compound; symmetry; functional; remark; result; experimental value
Be2Si2As3P; C2; HSE06 hybrid DFT; -; "calculated lowest direct bandgap 1.67 eV; calculated SOC-corrected band gap 1.53 eV"; -
Ag2GeS3; P2_12_12_1; HSE06 hybrid DFT; -; "calculated lowest direct bandgap 2.17 eV; calculated SOC-corrected band gap 2.03 eV"; Ag2GeS3 (Cmc21): smallest direct gap = 2.13 eV (powder, UV-vis diffuse reflectance), band gap = 2.04 eV (powder, UV-vis diffuse reflectance)
Al2CTe; I-42d; HSE06 hybrid DFT; -; "calculated lowest direct bandgap 1.40 eV; calculated SOC-corrected band gap 1.26 eV"; -
P4N3Cl11; R3; HSE06 hybrid DFT; -; calculated lowest direct bandgap 4.30 eV; -
SnTl2Cl6; Fm-3m; HSE06+D3; -; "calculated lowest direct bandgap 3.95 eV; calculated SOC-corrected band gap 3.88 eV; calculated density 4.74 g/cm3; E_hull (compound itself excluded from the hull) -97 meV atom⁻¹"; -
zinc-blende GaP; F-43m; HSE06 hybrid DFT; -; "calculated lowest direct bandgap 2.86 eV; calculated SOC-corrected band gap 2.22 eV"; smallest direct gap = 2.89 eV, band gap = 2.26 eV (approximate)
Sr3Ga2N4; Pnna; HSE06 hybrid DFT; -; calculated lowest direct bandgap 2.82 eV; -
V2HgO6; Pbcn; r2SCAN meta-GGA; -; calculated lowest direct bandgap 2.38 eV; -
MoTaS4; Pm; r2SCAN+D4; -; calculated lowest direct bandgap 0.33 eV; -
delafossite AgAlO2; R-3m; r2SCAN meta-GGA; -; calculated lowest direct bandgap 3.36 eV; -
Ho3RhO6; R-3; HSE06 hybrid DFT; 4f levels left out; calculated lowest direct bandgap 3.86 eV; -
CdNaSbS3; C2/c; r2SCAN meta-GGA; -; calculated lowest direct bandgap 2.17 eV; -
VRbN2; I-42d; HSE06 hybrid DFT; -; "calculated lowest direct bandgap 1.46 eV; calculated SOC-corrected band gap 1.38 eV"; -
BaAgTeF; P4/nmm; HSE06 hybrid DFT; -; calculated lowest direct bandgap 2.52 eV; -
Ga4GeSb2Se; I-42m; HSE06+D3; -; "calculated lowest direct bandgap 0.82 eV; calculated SOC-corrected band gap 0.60 eV; calculated density 5.52 g/cm3; E_hull (compound itself excluded from the hull) 33 meV atom⁻¹"; -
YAl3N4; Cm; r2SCAN meta-GGA; -; calculated lowest direct bandgap 3.55 eV; -
Ag2CdGeSe3S; Cm; HSE06+D3; -; "calculated lowest direct bandgap 1.12 eV; calculated SOC-corrected band gap 1.07 eV; calculated density 5.67 g/cm3; E_hull (compound itself excluded from the hull) 20 meV atom⁻¹"; -
Ga4CdSb4S; R3m; HSE06 hybrid DFT; -; "calculated lowest direct bandgap 0.71 eV; calculated SOC-corrected band gap 0.47 eV"; -
BeSnP2; I-42d; HSE06 hybrid DFT; -; "calculated lowest direct bandgap 1.76 eV; calculated SOC-corrected band gap 1.60 eV"; -
Li2KSbS4; I-42m; HSE06 hybrid DFT; -; calculated lowest direct bandgap 3.24 eV; -
SnBeAg2Te4; I-42m; HSE06 hybrid DFT; -; calculated lowest direct bandgap 0.30 eV; -
V4Zn2O9; C2/c; r2SCAN+U+rVV10; -; calculated lowest direct bandgap 1.15 eV; -
CuLa3GeSe7; P6_3; r2SCAN+rVV10; -; calculated lowest direct bandgap 1.57 eV; band gap = 2.0 eV (hexagonal, approximate value)
tetragonal CdP2; -; HSEsol; -; "calculated lowest direct bandgap 2.25 eV; calculated density 4.25 g/cm3; E_hull (compound itself excluded from the hull) -49 meV atom⁻¹"; "band gap = 2.02 eV (single crystal, 293 K); CdP2 (α, Pna21): density = 4.18 g/cm³ (single crystal, X-ray)"